Calculated properties

cubic I6LiRb2Sb (Fm-3m, No. 225) by LDA -> computed smallest direct gap 1.948 eV
FePtPdNi (Pmmm), -2.4% biaxial strain in the (001) plane by PBE -> lattice constant a 3.585 Å, lattice constant b 3.751 Å, lattice constant c 3.971 Å, density 12.94 g/cm³, mean distance to the nearest neighbour 2.594 Å, shortest distance from Pd to its first shell of neighbours 2.594 Å
hexagonal GaKO2 (P6_3/mmc, No. 194) by PBEsol -> density 4.239 g/cm³, mean distance to the nearest neighbour 2.123 Å, lattice constant a 3.070 Å, lattice constant c 13.52 Å, mean distance from the Ga site to its 6 nearest neighbours 2.042 Å; vs measured: GaKO2 (Pbca): density 3.78 g/cm³
trigonal Al2AsP (P3m1, No. 156) by PBEsol -> mean electron mass 0.36 m_e
rock-salt AsLa (Fm-3m, No. 225), uniaxially strained by +0.5% along [111] by revPBE+D3(BJ) (remark: doubtful) -> density of states within about 0.2 eV of the Fermi level 0.114 states/eV per atom
TaMoN2 (C2/m), -0.8% uniaxial strain along [010] by PBEsol -> density of states within about 0.4 eV of the Fermi level 0.378 states/eV per atom
trigonal GaInP2 (P3m1, No. 156), uniaxially strained by -1.6% along [0001] by LDA -> lattice constant a 3.969 Å, lattice constant c 12.89 Å, density 4.656 g/cm³, mean distance to the nearest neighbour 2.390 Å, shortest distance from P to its first shell of neighbours 2.322 Å, longest distance from P to its first shell of neighbours 2.505 Å
orthorhombic O9Pb3Ti2Zr (Pmm2, No. 25), uniaxially strained by +0.75% along [100] by PBEsol (remark: doubtful) -> hole mass (harmonic mean over directions) 0.504 m_e
trigonal KNaNbSe2 (P3m1, No. 156) by PET-OMat-S (machine-learned potential) -> shear modulus (Hill average) 7.93 GPa, Young's modulus (Hill average) 21.41 GPa, elastic constant C11 47.15 GPa, elastic constant C12 18.04 GPa, elastic constant C13 11.55 GPa, elastic constant C33 39.55 GPa
YPt2CdP (P4/nmm), on the lattice of YPt2InP by PBEsol -> computed band gap 0.0 eV
rhombohedral FeNi3 (R-3m, No. 166), ε_biax = +1% in the (11-20) plane by LDA -> density of states within about 0.2 eV of the Fermi level 1.359 states/eV per atom, mean Fermi velocity 2.542 10⁵ m/s, spin polarisation near the Fermi level -51.37 %, largest spin moment on one atom 2.231 μB; vs measured: unstrained FeNi3 (Cu3Au type, Pm-3m): ordered moment 2.99 μB (for Fe, ordered state)
B20 GeRu (P2_13, No. 198), ε_biax = +2% in the (111) plane by PBE -> energy relative to the unstrained cell 11.74 meV/atom, mean in-plane stress, positive in tension 6.622 GPa
tetragonal CaCu2P2 (I4/mmm, No. 139) by PBE+D3(BJ) -> density of states within about 0.2 eV of the Fermi level 0.317 states/eV per atom
orthorhombic LiNa2Te3 (Cmcm, No. 63) by r²SCAN -> density of states within about 0.4 eV of the Fermi level 0.331 states/eV per atom
monoclinic Cl8NbSc (P2, No. 3) by SevenNet-l3i5+D3(BJ) (machine-learned potential) -> energy of formation -1.6 eV/atom
trigonal GaN2Sc (P3m1, No. 156) by LDA (VWN) -> hole mass (harmonic mean over directions) 2.445 m_e
Co4Pd (Cmcm), -1.5% uniaxial strain along [100] by PBE -> net moment 1.5 μB/atom
trigonal CrS2Se2W (P3m1, No. 156), under +3.38% shear between [11-20] and [0001] by rev-vdW-DF2 -> mean distance to the nearest neighbour 2.401 Å, shortest distance from S to its first shell of neighbours 2.313 Å, longest distance from S to its first shell of neighbours 2.413 Å
trigonal MgO2Zn (P3m1, No. 156) by PBEsol (remark: without LO-TO splitting) -> top optical phonon 535 cm-1
tetragonal HfO2 by LDA -> volume 11 Å³/atom; vs measured: HfO2 (P21/c): volume 11.53 Å³/atom (diffraction)
rhombohedral GeNi4Si3 (R3, No. 146), ε_biax = -3.6% in the (0001) plane by LDA -> volume 11 Å³/atom
monoclinic AlGaIn2N4 (Cm, No. 8) by PBEsol -> mean electron mass 0.11 m_e
ScInSe2Te (R3m) by PBEsol -> computed smallest direct gap 0.724 eV
Pb3Hf2SnO9 (P3m1) by LDA -> computed smallest direct gap 2.968 eV